MS-PBEl gives full-Heusler MnCo₂Si (-1% isotropic strain within the (111) plane) a magnetic moment of 1.2 μB per atom. Measurements on unstrained MnCo2Si (L2_1 full Heusler, Fm-3m) find a saturation moment per atom of 1.268 μB (4 K, neutron diffraction).
rVV10 gives C₆H₆GaIO₂ [P1̄, triclinic] an electron effective mass of 2.56 electron masses.
HSE03 gives W3Ru2Ni [P4/mmm] a density of states within about 0.2 eV of the Fermi level of 0.676 states/eV per atom, a shear modulus (Hill average) of 130.8 GPa, a Young's modulus (Hill average) of 343.9 GPa, an elastic constant C11 of 559.1 GPa, an elastic constant C12 of 133.1 GPa and an elastic constant C13 of 246.9 GPa.
SevenNet-l3i5 (machine-learned potential) predicts that Li₅AgS₄ [C2/m, monoclinic] has a formation energy of -0.9 eV per atom.
DFT (PBEsol) gives LaNiO₆Br [P312, trigonal] (fixed LaNiO₆I cell) a magnetic moment of 0.2 μB per atom.
WC gives SrY₂Te₄ [P2/m, monoclinic] a volume of 35 Å³ per atom.
DFT (PBEsol) predicts that CsRbZn₂Bi₂ [P4mm, tetragonal] has a volume of 34 Å³ per atom.
rev-vdW-DF2 predicts that SnP₂O₆F₂ [P3̄, trigonal] has an electron effective mass of 0.76 electron masses.
TM gives Sn₇S₅Se₂ [R3̄m, rhombohedral] (remark: doubtful: it includes the strain energy of another functional's geometry) a formation energy of -0.5 eV per atom.
HSE06 hybrid DFT gives Sr₂BiSbO₂S₃ [P1̄, triclinic] (P1̄ ordering, 80% unlike pairs) a formation energy of -1.6 eV per atom.
r2SCAN meta-GGA gives HfZr₆In [Amm2, orthorhombic] (+0.8% axial strain in the [001] direction) a volume of 23 Å³ per atom.
PET-MAD-S 1.6 (machine-learned potential) predicts that double perovskite Ca₃WO₆ (under 1.5 GPa) has a volume of 13 Å³ per atom. When Ca3WO6 (P21/c) at ambient pressure is measured, the volume is 12.91 Å³/atom (diffraction).
TPSS predicts that Li₁₄P₂N₆O₃ [P3̄, trigonal] (+1.2% isotropic strain within the (0001) plane) has a computed band gap of 3.8 eV.
MACE-MPA-0 (machine-learned potential) predicts that MgIn2 [I4/mmm] (+4.5% uniaxial strain along [110]) (remark: without LO-TO splitting) has a highest zone-center phonon of 169 cm⁻¹.
DD-r2SCANH predicts that C₃H₁₂AlN [R3m, rhombohedral] (+1.2% isotropic strain within the (112̄0) plane) has a computed smallest direct gap of 9.094 eV.
EAM (force field) predicts that Co₅Ni₃Pd₂ [Amm2, orthorhombic] has a shear modulus (Hill average) of 55.85 GPa, a Young's modulus (Hill average) of 150.8 GPa, a Poisson's ratio (Hill average) of 0.350, a longitudinal speed of sound in a polycrystal of 5.046 km/s, a transverse speed of sound in a polycrystal of 2.424 km/s and an elastic Debye temperature of 355.0 K.
rev-vdW-DF2 predicts that InSH [Pm, monoclinic] has a volume of 23 Å³ per atom.
M11 gives InAlPAs [P3m1, trigonal] (-1.5% axial strain in the [11̄00] direction) a computed band gap of 5.5 eV.
TM gives Fe2P-type Pd₂Si (+1.5% axial strain along [112̄0] at fixed cross-section) a density of states within about 0.2 eV of the Fermi level of 0.214 states/eV per atom.
HSE06 hybrid DFT gives Ga4SnSe8 [R3m] a computed smallest direct gap of 0.658 eV.
HSE12s gives SrMgAg₂In₂ [P3̄m1, trigonal] (+1% isotropic strain within the (0001) plane) a computed band gap of 0.0 eV.
r2SCAN+rVV10 predicts that Mn₂GeI₆ [P3̄1m, trigonal] has a formation energy of -0.9 eV per atom.
r2SCAN+SOC predicts that HgScAu [P-62m] has a density of states within about 0.2 eV of the Fermi level of 0.608 states/eV per atom.
rVV10 predicts that C4H4N8O2 [P21/c] has an electron effective mass of 4.53 electron masses.